First-principles data

crystal; symmetry; functional; volume [Å³ per atom]; lab value
tetragonal tantalum dioxide; I41/amd, No. 141; r2SCAN+rVV10; 12; TaO2 (I41/a): volume = 11.31 Å³/atom (diffraction)
Sm3WO6(BO3); P63; DFT-r2SCAN; 13; -
cubic Ga8ZnPt3; Pm-3m, No. 221; DFT-PBEsol; 17; -
monoclinic KRbI2Br4; P2/m, No. 10; r2SCAN+rVV10; 37; -
tetragonal HgZnSe4C4N4; I-4, No. 82; DFT-r2SCAN; 22; volume = 21.32 Å³/atom (293 K, diffraction)
hexagonal Ga2Zn3NiHf3; P-62m, No. 189; DFT-r2SCAN; 16; -
tetragonal InY2Te6; I4/mmm, No. 139; vdW-DF-cx; 31; -
tetragonal Co2YSi2; I4/mmm, No. 139; DFT-r2SCAN; 14; -
orthorhombic potassium iodate; Pna21, No. 33; DFT-r2SCAN; 18; KIO3 (P1): volume = 17.76 Å³/atom (diffraction)
NaTiO(BO3); P-6c2; DFT-r2SCAN; 11; -
Lu2HgO2Cl4; P-3m1; DFT-r2SCAN; 21; -
monoclinic CuBO2; Cc, No. 9; DFT-HSE06; 13; -